Within HSE06 hybrid DFT, CdS4Zn3(0 1 0) surface [Cm, #8] (7.7-Å-thick slab) is found to have a calculated smallest direct gap of 3.459 eV. In experiments on Cd0.25Zn0.75S (alloy, P63mc), the band gap is 3.2 eV (film, optical absorption). The (11-20) surface of KIBr2 [R-3m] (7.9 Å film) was studied in vdW-DF-cx, where its calculated smallest direct gap equals 1.884 eV. Cd4SeTe4Zn(11-20) surface [R3m, #160] (6.7-Å-thick slab) was studied in HSE06 hybrid DFT, where its calculated smallest direct gap equals 2.278 eV. Within HSE06 hybrid DFT, FLaO3Se(0 0 1) surface [P21/m, #11] (13.4-Å-thick slab) is found to have a calculated smallest direct gap of 5.681 eV. Br6CaCsIn(11-20) surface [P312, #149] (3.6-Å-thick slab) was studied in HSE06 hybrid DFT, where its calculated smallest direct gap equals 4.026 eV. Cd4HgSe5(11-20) surface [R3m, #160] (8.6-Å-thick slab) was studied in HSEsol, where its calculated smallest direct gap equals 1.905 eV. Within HSE06 hybrid DFT, the (11-20) surface of NaIBr2 [P63/mmc] (9.2 Å film) is found to have a calculated smallest direct gap of 2.583 eV. Se3Sn2 [Pnma, #62] was studied in HSE06 hybrid DFT, where its calculated smallest direct gap equals 1.048 eV. KAuS3 [C2/c] was studied in r2SCAN+D3(BJ)-ATM, where its calculated smallest direct gap equals 2.254 eV. Within HSE06 hybrid DFT, AsBiCa2Cd(1 0 0) surface [Cmc21, #36] (6.7-Å-thick slab) is found to have a calculated smallest direct gap of 0.482 eV. Within HISS, YSiTe3 [P-31m] is found to have a calculated smallest direct gap of 2.013 eV and a hole mass (harmonic mean over directions) of 0.344 m_e. Within HSE06+D3(BJ), a sheet of Ga6Te3SeS2 [Cm] (2 layers) is found to have a calculated smallest direct gap of 2.249 eV. Within HISS, Al3As4Ga2P(11-20) surface [R3m, #160] (8.0-Å-thick slab) is found to have a calculated smallest direct gap of 2.436 eV. AlGa2P2Sb [Imm2, #44] was studied in DFT-LDA, where its calculated smallest direct gap equals 0.700 eV. Within HSEsol, Ga2O7Si2 [P21/c, #14] is found to have a calculated smallest direct gap of 5.738 eV. SScSe(0 0 1) surface [C2/m, #12] (15.1-Å-thick slab) was studied in HSE06 hybrid DFT, where its calculated smallest direct gap equals 2.042 eV.